Experimentally, unstrained WP (Pnma) has a volume of 14.39 Å³/atom (diffraction).
Q: What does r2SCAN-L give for MnP-type WP (Pnma) (under biaxial strain of -2% in the (010) plane)?
A: The volume is 14.5 Å³/atom.

Task: estimate the GGA-PBEsol result for YBiCu2O4 (P-6m2) (superlattice period 2 + 2).
Answer: energy of formation -1.65 eV/atom

Task: estimate the GGA-PBEsol result for ordered Rb3Au2Br0.5Cl0.5 (I4/mmm).
Answer: elastic constant C13 11.05 GPa, elastic constant C33 30.36 GPa, elastic constant C44 9.46 GPa, Poisson's ratio (Hill average) 0.264, longitudinal speed of sound in a polycrystal 2.207 km/s and transverse speed of sound in a polycrystal 1.249 km/s

Task: estimate the HSE06 result for LaAgCuZn3 (P-6m2).
Answer: density of states within about 0.2 eV of the Fermi level 0.430 states/eV per atom

Task: estimate the LDA result for ordered GeSe0.5S0.25Te0.25 (Cmmm).
Answer: volume 21.3 Å³/atom

Q: What does HISS give for ordered W0.75Mo0.25SO (Pm)?
A: The calculated smallest direct gap is 1.853 eV.

Q: What does PET-MAD-S 1.6 (machine-learned potential) give for Ca2Al2In (Immm)?
A: The volume is 26.0 Å³/atom.

Q: What does MACE-MPA-0+D3(BJ) (machine-learned potential) give for TeSe3O8 (Ama2) (remark: doubtful: the cell and its end members may not have kept one structure)?
A: The energy of mixing from SeO2 and TeO2 in the P42/mbc structure is 3.430 meV/atom.

In the lab, Ge (Fd-3m) shows a density of 5.4 g/cm³ (single crystal, 298 K).
Q: What does GGA-PBEsol give for Ge (Cmmm) (remark: doubtful)?
A: The density is 6.560 g/cm³ and the lattice constant a is 2.856 Å.

Task: estimate the rigid-ion Morse (force field) result for MgNiO2 (I41/amd) (remark: not the ground state).
Answer: bulk modulus 181 GPa

Q: What does r2SCAN+SOC give for Au3Zn2Al (Cmmm)?
A: The density of states within about 0.2 eV of the Fermi level is 0.210 states/eV per atom.

Task: estimate the r2SCAN+D4 result for MgSiPAs (Cc).
Answer: volume 21.8 Å³/atom

Q: What does r²SCAN give for MnZnSn (P4/nmm) (remark: not the ground state)?
A: The net moment is 1.16 μB/atom.

Q: What does GGA-PBEsol give for TaTi2Fe3Co3Si3 (Imm2)?
A: The volume is 11.6 Å³/atom.

Q: What does r²SCAN give for Ga2Se2Te (I41md) (-0.5% axial strain in the [001] direction)?
A: The energy relative to the unstrained cell is 0.094 meV/atom and the uniaxial stress, positive in tension is -0.210 GPa.

Q: What does GGA-PBEsol give for SrHgAsH (P3m1)?
A: The bulk modulus is 50 GPa.

Task: estimate the r²SCAN result for V5Mo (P2/m).
Answer: density 7.123 g/cm³, mean distance to the nearest neighbour 2.565 Å and mean distance from Mo to its 8 nearest neighbours 2.610 Å

Q: What does WC give for Mg2PbZnSe4 (I-42m)?
A: The energy of formation is -0.83 eV/atom.

Task: estimate the PET-MAD-S 1.6 (machine-learned potential) result for LaGa6 (P4/mmm) (remark: without LO-TO splitting).
Answer: top optical phonon 259 cm-1

Task: estimate the GGA-PBEsol result for RuIrGe2 (Pmc21).
Answer: elastic Debye temperature 371.2 K

Task: estimate the GGA-PBEsol result for Ni8Sn (I4/mmm) (under biaxial strain of -1.5% in the (001) plane).
Answer: lowest optical phonon at the zone centre (negative if imaginary) 142.1 cm⁻¹

Q: What does r2SCAN+D3(BJ) give for YAlHfN2 (C2/m)?
A: The density is 7.740 g/cm³, the mean distance to the nearest neighbour is 2.163 Å, the lattice constant a is 16.53 Å, the lattice constant b is 3.143 Å, the lattice constant c is 5.452 Å and the β of the conventional cell is 102.4 °.

Task: estimate the r2SCAN+D3(BJ) result for Hf2SnS4TeSe (Cm) (+1.12% shear, axes [100] and [010]) (remark: without LO-TO splitting).
Answer: top optical phonon 319 cm-1

Task: estimate the r2SCAN+SOC result for WRh (Pmma) (under biaxial strain of +2.4% in the (010) plane).
Answer: density of states within about 0.2 eV of the Fermi level 0.756 states/eV per atom, mean Fermi velocity 4.930 10⁵ m/s, energy relative to the unstrained cell 33.77 meV/atom and mean in-plane stress, positive in tension 14.76 GPa